Within rVV10, 3R-MoTe2 (remark: doubtful: two programs disagree under rVV10) is found to have a lattice thermal conductivity along the c axis at 300 K of 2.334 W/(m K). Measurements on MoTe2 (P63/mmc) find a thermal conductivity of 2.5 W/(m K) (single crystal, along c, 300 K, TDTR).
Within RPA@r2SCAN, La2N (space group P4/mmm) (remark: doubtful: it includes the strain energy of another functional's geometry) is found to have an energy of formation of -0.80 eV/atom.
hexagonal HgMg3O4 (space group P-6m2) was studied in r2SCAN-L, where its energy of formation equals -2.04 eV/atom.
Within rVV10, Ge2SSe2Te (space group P3m1) (remark: without LO-TO splitting) is found to have a top optical phonon of 315 cm-1.
γ-MoC (space group P-6m2) (+3% biaxial strain in the (10-10) plane) was studied in PET-OMAD-S (machine-learned potential), where its volume equals 10.6 Å³/atom.
Within r2SCAN, orthorhombic CaHN (space group Pnma) is found to have a volume of 11.3 Å³/atom.
rhombohedral Cd4S3Se (space group R3m) was studied in MN15, where its calculated smallest direct gap equals 2.862 eV.
L21 InPd2Sc was studied in PBEsol+SOC, where its calculated band gap equals 0.00 eV.
Mg3In2O6 (space group R3m) was studied in r2SCAN, where its energy of formation equals -2.33 eV/atom.
Within LDA, LaPdGaZn (space group R3m) is found to have a density of states within about 0.2 eV of the Fermi level of 0.844 states/eV per atom and a mean Fermi velocity of 3.959 10⁵ m/s.
Within OFR2, tetragonal Al3Ta (space group P4/mmm) (remark: doubtful) is found to have a density of states within about 0.2 eV of the Fermi level of 0.378 states/eV per atom.
monoclinic RhS2Te (space group C2/m) (+2.4% biaxial strain in the (001) plane) was studied in r2SCAN, where its volume equals 21.9 Å³/atom.
Within r2SCAN+SOC, hexagonal GeSn (space group P-6m2) (+1.5% uniaxial strain along [0001]) is found to have a volume of 29.1 Å³/atom.
Within r2SCAN+rVV10, orthorhombic BFe (space group Cmcm) (-1.2% biaxial strain in the (001) plane) is found to have a density of states within about 0.2 eV of the Fermi level of 0.471 states/eV per atom, a mean Fermi velocity of 3.951 10⁵ m/s, a spin polarisation near the Fermi level of -48.12 %, a largest spin moment on one atom of 1.972 μB, an energy relative to the unstrained cell of 3.671 meV/atom and a mean in-plane stress, positive in tension of -6.187 GPa. In the lab, unstrained BFe (Pnma) shows an ordered moment of 1.1 μB (for Fe, 4 K, magnetisation).
In3AlP4 (space group R3m) (on the lattice of In3AlAs4) was studied in optB88-vdW, where its calculated smallest direct gap equals 0.323 eV. Measurements on In3AlP4 (alloy, P63mc) find a band gap of 2.05 eV (nanostructure, 300 K, cathodoluminescence).
Within BLYP, ilmenite CoO3Ti is found to have a net moment of 0.60 μB/atom.
HfTi2Sn (space group Pmmm) was studied in PET-MAD-S 1.6 (machine-learned potential), where its volume equals 19.4 Å³/atom.
Within HSE06, orthorhombic Hf2In3Zr (space group Cmmm) is found to have an elastic Debye temperature of 296.2 K.
Within rVV10, GaBrI2 (space group P-1) (at 8 GPa) (remark: without LO-TO splitting) is found to have a top optical phonon of 275 cm-1.
Within PBEsol, Ge5Si3 (space group Cm) (+1% biaxial strain in the (010) plane) is found to have a volume of 22.0 Å³/atom.
Within PBEsol, O2Ti-II (-0.5% biaxial strain in the (001) plane) (remark: without LO-TO splitting) is found to have a top optical phonon of 812 cm-1. Measurements on unstrained O2Ti (rutile, P42/mnm) find a highest zone-centre phonon of 826 cm⁻¹ (Raman-active B2g mode).
Within r2SCAN, rhombohedral Rb4SeTe (space group R-3m) (-3.6% biaxial strain in the (11-20) plane) is found to have an energy relative to the unstrained cell of 8.810 meV/atom and a mean in-plane stress, positive in tension of -0.845 GPa.
Within HSE06, monoclinic As2Ba2In2P2Sr (space group Cm) is found to have an energy of formation of -0.95 eV/atom.
Within r2SCAN, tetragonal CoIn2Sc3 (space group P4/mmm) is found to have a net moment of 0.10 μB/atom.